DFT results

When NiTa2O6 (space group P321) is calculated with r2SCAN+U, the Weiss temperature θ_W is -5.7 K. As measured, NiTa2O6 (P42/mnm) has a Curie-Weiss temperature of -32 K (from the magnetic susceptibility, on a powder).
When Rb3VBr6 (space group P21/c) is calculated with r2SCAN+U+rVV10, the hole effective mass m_h* at 10° from [100] is 7.0 m0, the hole effective mass along [010] is 16 m0 and the m* of holes at 10° from the normal to (001) is 24 m0.
We ran r²SCAN on safflorite (As2Co) (space group No. 58) and found that its ρ × λ (worst axis) is 47.8 ×10⁻¹⁶ Ω m².
We ran r²SCAN on GdSn6V6 (space group No. 191) and found that its magnitude of the spin contribution to the gadolinium magnetic moment in the presence of SOC is 7.14 μ_B and its total spin mag. moment incl. SO coupling is 4.96 μB per formula unit.
When Cu3Na2P2Rb (space group No. 166) is calculated with r²SCAN, the electron band mass is 0.26 m0.
When LaLi2O2PrTe2 (space group No. 99) is calculated with r²SCAN (remark: 4f levels left out), the ΔE_hull is 3 meV/atom, the ρ_calc is 5.61 g/cm^3 and the SOC-corrected formation energy is -2.447 eV atom⁻¹.
When C7H7NO5S (space group No. 2) is calculated with HSE, the calculated minimum vertical gap between the valence and conduction bands is 3.76 eV and the calculated band gap with SOC is 3.76 eV.
We ran r²SCAN on FeGa3Zr2 (space group No. 8) and found that its Fe–Ga nearest-neighbor distance is 2.42 Å, its shortest Ga–Ga bond length is 2.51 Å, its Zr–Fe nearest-neighbor distance is 2.84 Å and its Zr–Ga nearest-neighbor distance is 2.86 Å.
We ran r²SCAN on Lu6O12Ru (space group No. 148) and found that its magnitude of e²qQ/h at the Ru site is 17.4 MHz and its highest ν_NQR(Ru) is 5.21 MHz.
We ran r²SCAN on Pb2LuAl3O8 (space group Pn-3m) and found that its C11 is 156 GPa, its C12 is 86.7 GPa and its C44 is 69.7 GPa.
We ran r²SCAN on CuInPPd4 (space group No. 123) and found that its unscreened Drude plasma energy is 5.26 eV, its lowest principal unscreened plasma frequency is 5.06 eV, its −Re(ε)/Im(ε) at a wavelength of 633 nm is 0.10, its solar absorptance of an opaque sample is 39 %, its VLT (10 nm film) is 22 % and its hyperbolic spectral bandwidth Δ(ħω) is 0.00 eV.
We ran r²SCAN on Pd5TaZn4 (space group No. 123) (remark: metallic, and in good metals electrons carry most of the heat) and found that its K/G is 2.60, its compressional wave velocity is 4.81 km s⁻¹, its transverse sound velocity is 2.42 km s⁻¹, its mean sound velocity v_m is 2.72 km s⁻¹, its θ_Debye is 333 K and its κ_ph,min is 0.91 W m-1 K-1.